Computed values

Sr<sub>2</sub>FeNbO<sub>6</sub> (strontium iron niobate) (P2<sub>1</sub>/c) by DFT-PBEsol (remark: not the ground state) -> calculated gap between filled and empty levels 0.000 eV
Pb2SeTe (Pmm2) by DFT-PBEsol -> calculated gap between filled and empty levels 0.124 eV, calculated widest gap near the Fermi level 0.475 eV [experiment: PbSe0.5Te0.5 (alloy, Fm-3m): band gap = 0.3 eV (300 K, optical gap)]
SSeTe2Zn4 (R3m), point defect Br_Se (site 2 of 2), 1 out of 6 by DFT-HSE06 -> calculated gap between filled and empty levels 0.000 eV
rocksalt tin telluride, Ti<sub>Sn</sub> center, 1 in every 16 substituted by DFT-HSE06 (remark: doubtful: the moment doesn't fit the electron count, so bands are partly filled on this k-mesh) -> calculated gap between filled and empty levels 0.000 eV, net spin moment of the cell 1.75 μB, largest spin moment on one atom 1.579 μB
Mo<sub>2</sub>S<sub>3</sub>Se (R3m), neutral S<sub>Se</sub> center (site 1 of 2), periodic cell with 36 atoms by rVV10 -> calculated gap between filled and empty levels 0.192 eV
Ga<sub>2</sub>Al<sub>3</sub>N<sub>2</sub>P<sub>3</sub> (P1), neutral v<sub>P</sub> center (site 1 of 3), periodic cell with 30 atoms by DFT-r2SCAN -> calculated gap between filled and empty levels 0.150 eV
KGeVCl<sub>6</sub> (P312) by DFT-HSE06 -> calculated gap between filled and empty levels 1.609 eV, largest spin moment on one atom 1.903 μB
MgAuCuO4 (Imma) by rev-vdW-DF2 -> calculated gap between filled and empty levels 0.071 eV
Li8N2Te (I41md), As substituting for Te, 1 in 4 by DD-r²SCANH -> calculated gap between filled and empty levels 0.000 eV, largest spin moment on one atom 0.187 μB
GaSH (P1), Cd<sub>Ga</sub> center (site 2 of 2), 1 in every 8 substituted by SOGGA11-X -> calculated gap between filled and empty levels 2.114 eV, net spin moment of the cell 1 μB, largest spin moment on one atom 0.176 μB
wurtzite-stannite Cu2HgGeS4 (Pmn21) by DFT-PBEsol -> calculated gap between filled and empty levels 0.076 eV, calculated widest gap near the Fermi level 0.323 eV [experiment: band gap = 1.6 eV (high-temperature orthorhombic)]
Hg<sub>4</sub>S<sub>2</sub>SeTe (Pmm2), As<sub>Se</sub> center, 1 in every 4 substituted by vdW-DF-cx -> calculated gap between filled and empty levels 0.000 eV